First-principles data

| Compound | Space group | System | Theory | Remark | Result | experimental value |
|---|---|---|---|---|---|---|
| Sn2GeSi | I-42d | - | HSE | - | calculated least direct gap 0.59 eV | - |
| RhAsSe | Pbca | - | r2SCAN+rVV10 | - | volume 17.9 Å³/atom | - |
| BiZnAlSe4 | P4/nnc | (101) facet | r2SCAN+rVV10 | - | surface energy 0.40 J/m2 | - |
| NaCrGe2O6 | R-3 | temperature: 300 | Boltzmann equation in PET-OMat, on a structure that the potential relaxed and DFT didn't | - | mean lattice thermal conductivity at 300 K by the Boltzmann equation in a learned potential 7.15 W/(m K); lattice thermal conductivity in its best direction at 300 K by the Boltzmann equation in a learned potential 10.07 W/(m K); lattice thermal conductivity in its worst direction at 300 K by the Boltzmann equation in a learned potential 1.31 W/(m K); ratio of the best direction's lattice thermal conductivity to the worst's at 300 K by the Boltzmann equation in a learned potential 7.67; mean lattice thermal conductivity with one isotope of each element at 300 K by the Boltzmann equation in a learned potential 7.32 W/(m K); mean width of the phonons, as a share of their frequency, at 300 K by the Boltzmann equation in a learned potential 2.36 % | - |
| LiAsSe2 | R-3m | (10-17) facet | r2SCAN+rVV10 | - | surface energy 0.39 J/m2 | - |
| MgAgAs | F-43m | no spin | r²SCAN | - | formation energy -0.39 eV/atom | - |
| Rb4SnO4 | P212121 | start: r²SCAN | G₀W₀@r2SCAN | - | least direct gap by G0W0 from r2SCAN 4.91 eV; excess of the least direct gap over the band gap by G0W0 from r2SCAN 0.09 eV | - |
| V2O5 | Cc | - | r2SCAN+D4 | - | change of the mean refractive index with pressure 41.85 10⁻³ per GPa; largest stress-optic coefficient 22.4 per TPa; largest acousto-optic figure of merit for longitudinal sound 63.05 10⁻¹⁵ s³/kg; largest Brillouin figure n⁷p²/ρv 1676.6 10⁻⁹ m² s/kg | - |
| NbS2 | C2/m | - | r2SCAN+rVV10, from the Fermi surface | - | mean plasma frequency 2.33 eV | - |
| Cu4CdSn | F-43m | - | r²SCAN | - | shear modulus 53 GPa; Young's modulus 139 GPa | - |
| W3C2 | R-3c | - | r²SCAN | - | magnetic moment 0.00 μB/atom | - |
| ZnAlPSe | R3m | - | HSE | - | calculated least direct gap 3.16 eV; calculated band gap with spin-orbit coupling 2.81 eV | - |
| LiBF4 | Cmcm | - | r2SCAN+rVV10 | - | formation energy -3.20 eV/atom | LiBF4 (P3121): formation enthalpy = -1839 kJ/mol (298 K, reaction calorimetry) |
| monoclinic BaBiO3 | C2/m | temperature: 900, bands: hse06, carriers: holes, doping: 19 | r2SCAN's bands fitted to HSE06's (with spin-orbit coupling) | - | band gap of the bands used, in HSE06 with spin-orbit coupling 0.59 eV | - |
| Pt2HfS4 | I41/a | - | r2SCAN+rVV10 | - | volume 17.7 Å³/atom | - |
| Tb5YN4 | P-3m1 | - | GGA-PBEsol | - | lowest optical vibration at Γ 33 cm⁻¹; highest vibration at Γ, without the longitudinal shift 507 cm⁻¹; frequency of Y in step with its own copies 63 cm⁻¹ | - |
| CsLiGa2S2Cl4 | P1 | temperature: 300 | Boltzmann equation in PET-MAD, on a structure that the potential relaxed and DFT didn't | - | mean lattice thermal conductivity at 300 K by the Boltzmann equation in a learned potential 0.58 W/(m K); lattice thermal conductivity in its best direction at 300 K by the Boltzmann equation in a learned potential 0.70 W/(m K); lattice thermal conductivity in its worst direction at 300 K by the Boltzmann equation in a learned potential 0.49 W/(m K); ratio of the best direction's lattice thermal conductivity to the worst's at 300 K by the Boltzmann equation in a learned potential 1.43; mean lattice thermal conductivity with one isotope of each element at 300 K by the Boltzmann equation in a learned potential 0.58 W/(m K); mean width of the phonons, as a share of their frequency, at 300 K by the Boltzmann equation in a learned potential 4.33 % | - |
| KTlIn2TeSe3 | P21 | - | r2SCAN+rVV10 | - | volume 29.2 Å³/atom | - |
| InMoN2 | P3m1 | - | r²SCAN | - | density 7.55 g/cm³; cohesive energy 4.67 eV/atom; states at Fermi level 0.30 per eV per atom | - |
| NiO2 | Pnma | - | r2SCAN+U | - | bulk modulus 168 GPa | - |
| PtTe5 | P21/m | - | r2SCAN+rVV10 | - | magnetic moment 0.00 μB/atom | - |
| Be2BO2(BO3) | Ima2 | - | HSE | - | lattice thermal conductivity along a at 300 K by the Boltzmann equation in HSE06 10.09 W/(m K); lattice thermal conductivity along b at 300 K by the Boltzmann equation in HSE06 19.51 W/(m K); lattice thermal conductivity along c at 300 K by the Boltzmann equation in HSE06 30.48 W/(m K); free path beyond which half of the heat is carried at 300 K by the Boltzmann equation in HSE06 35.5 nm; mean lattice thermal conductivity with one isotope of each element at 300 K by the Boltzmann equation in HSE06 20.30 W/(m K); share of the heat-carrying phonons' scattering that is by four-phonon collisions at 300 K by the Boltzmann equation in HSE06 13.7 % | - |
| NdScTe6 | Pmmn | - | r2SCAN+rVV10 | 4f levels left out | calculated band gap 0.00 eV | - |
| Zr3SeS5 | Pmn21 | - | r2SCAN+rVV10 | - | static dielectric constant 32.5 | - |